r²SCAN predicts that tetragonal ZnAl$_4$As$_4$Te [I$\bar{4}$, #82] has a bulk modulus of 68 GPa.
r²SCAN predicts that cubic BaSrHfNbO$_6$ [F$\bar{4}$3m, #216] has a bulk modulus of 179 GPa.
r²SCAN predicts that rhombohedral Rb$_3$SrIO$_6$ [R3, #146] has a bulk modulus of 45 GPa.
r²SCAN predicts that C15 ScAl2 [Fd-3m] has a bulk modulus of 95 GPa.
r²SCAN+D4 gives monoclinic As$_2$Se$_3$ a bulk modulus of 15 GPa. As measured, As2Se3 (amorphous) has a bulk modulus of 14.038 GPa (298 K, isothermal, ultrasonic interferometry).
r²SCAN predicts that orthorhombic V$_3$O$_7$ [Pmmn, #59] has a bulk modulus of 56 GPa.
r²SCAN+rVV10 gives HgTe [Pmmn] a bulk modulus of 30 GPa. As measured, HgTe (zincblende, F-43m) has a bulk modulus of 44 GPa.
r²SCAN gives tetragonal ScIr$_2$Si$_2$ [I4/mmm, #139] a bulk modulus of 201 GPa.
r²SCAN predicts that rhombohedral ordered Mg$_{0.5}$Zn$_{0.5}$SiO$_3$ [R3, #146] has a bulk modulus of 211 GPa.
r²SCAN predicts that trigonal Cu$_3$In$_2$ [P$\bar{3}$m1, #164] has a bulk modulus of 100 GPa.
r²SCAN+U predicts that tetragonal K$_2$Cu$_4$O(SO$_4$)$_4$ [P$\bar{4}$2$_1$c, #114] has a bulk modulus of 31 GPa.
r²SCAN predicts that rhombohedral Zr$_3$Sn$_2$C$_2$ [R$\bar{3}$m, #166] has a bulk modulus of 132 GPa.
r²SCAN gives Na2W2O7 [P21/c] a bulk modulus of 51 GPa.
r²SCAN gives hexagonal In$_2$Se [P6$_3$/mmc, #194] a bulk modulus of 30 GPa.
r²SCAN predicts that BaGdCo3B3F [P4/nmm] has a bulk modulus of 120 GPa.
r²SCAN predicts that tetragonal Ta$_2$NbO$_3$ [P4/mmm, #123] has a bulk modulus of 275 GPa.
r²SCAN predicts that monoclinic Mn$_2$Ga$_9$ [P2$_1$/c, #14] has a bulk modulus of 63 GPa.
r²SCAN gives RbTh2(AsO4)3 [C2/c] a bulk modulus of 83 GPa.
r²SCAN gives NaAc3CdO6 [R-3c] a bulk modulus of 116 GPa.
r²SCAN gives rhombohedral Sc$_4$Ti$_3$WN$_8$ [R$\bar{3}$m, #166] a bulk modulus of 265 GPa.
r²SCAN+rVV10 predicts that monoclinic AlBO$_3$ [C2/c, #15] has a bulk modulus of 270 GPa. Experiment gives AlBO3 (R-3c) a bulk modulus of 207.2 GPa (synchrotron powder XRD in a diamond anvil cell at room temperature).
r²SCAN gives rhombohedral Pt$_3$Au [R$\bar{3}$m, #166] a bulk modulus of 238 GPa.
r²SCAN predicts that monoclinic Cu$_2$Ta$_4$O$_{11}$ [C2/c, #15] has a bulk modulus of 195 GPa.
r²SCAN+rVV10 predicts that cubic Ba$_2$ZnTeO$_6$ [Fm$\bar{3}$m, #225] has a bulk modulus of 138 GPa. Experiment gives Ba2ZnTeO6 (12-layer polytype, R-3m) a bulk modulus of 108 GPa (powder, synchrotron X-ray diffraction in a diamond anvil cell with neon).
r²SCAN gives monoclinic LiCa$_2$Mg$_2$AlN$_4$ [C2/m, #12] a bulk modulus of 112 GPa.
r²SCAN gives hexagonal CsLaAu$_2$As$_2$ [P6$_3$/mmc, #194] a bulk modulus of 49 GPa.
r²SCAN gives orthorhombic Tm$_2$Hf$_2$O$_7$ [Ama2, #40] a bulk modulus of 171 GPa.
r²SCAN gives orthorhombic Mg$_2$ZnTeS$_2$ [Cmc2$_1$, #36] a bulk modulus of 56 GPa.
r²SCAN+D4 gives BPO4NH3 [P1] a bulk modulus of 43 GPa.
r²SCAN gives Zr4Ge3 [I-43d] a bulk modulus of 127 GPa.
r²SCAN predicts that W7Ta2CsSi18C2N34 [Amm2, No. 38] has a bulk modulus of 75 GPa.
r²SCAN predicts that rhombohedral Nb$_2$CoAl$_3$ [R$\bar{3}$m, #166] has a bulk modulus of 164 GPa.